First-principles data

[r2SCAN, with a core hole] Au4Ba (I4/mmm), element: Au: mean Au 4f7/2 core-level binding energy from core-hole calculations = 83.98 eV, site-to-site spread in Au 4f7/2 binding energy (max − min) = 0.23 eV
[r2SCAN+rVV10] Be4NaP3 (P4/mmm): formation energy = -0.41 eV atom⁻¹
[PBEsol] OsSc3C4 (Immm): formation energy = -0.51 eV atom⁻¹
[PBE] CuSn (P6/mmm): net spin moment = 0.00 μ_B/atom
[r2SCAN, of the electrons alone, at long wavelengths] GaLaN2 (I-42d): double refraction = 0.269, optical refractive index = 2.735
[r2SCAN+rVV10] orthorhombic BaBr2 (Pnma): average volume per atom = 33.6 Å^3/atom [experiment: volume = 33.90 Å³/atom (diffraction)]
[r²SCAN] Y3Ca2Ge3 (P63/mcm): crystallographic density Dx = 4.53 g/cm3, E_hull (compound itself excluded from the hull) = 26 meV per atom, cohesive energy Ec = 4.37 eV atom⁻¹, DOS at the Fermi level = 0.11 per eV per atom
[r²SCAN] TbTaOs2 (Fm-3m): crystallographic density Dx = 17.08 g/cm3, E_hull (compound itself excluded from the hull) = 126 meV per atom, DOS at the Fermi level = 0.13 per eV per atom
[PBEsol, fully quasi-harmonic] tantalum phosphide (TaP) (I41md): full-QHA αV/3 at 300 K (PBEsol) = 5.3 ×10⁻⁶ K⁻¹
[HSE06] BeZn3Te4 (I-42m): formation energy = -0.58 eV atom⁻¹
[r²SCAN] ScZrH3 (P4/nmm): net spin moment = 0.04 μ_B/atom
[HSE06] MgInCl3 (Pnma): computed smallest valence-to-conduction band separation at the same k-point = 2.69 eV
[r2SCAN, for the best-conducting or the mean polarisation] B2 RhY: energy of the lowest-lying plasmon mode for the most conducting or the mean polarization = 10.46 eV
[r2SCAN+rVV10] Mg4As2S (Fd-3m): CBM effective mass = 0.23 m0
[HSE06+D3] AlAuCl4 (P-42c): computed smallest valence-to-conduction band separation at the same k-point = 3.79 eV, crystallographic density Dx = 3.81 g/cm3, E_hull (compound itself excluded from the hull) = 117 meV per atom
[HSE06+D3] Rb2P2S6 (Immm): formation energy = -0.81 eV atom⁻¹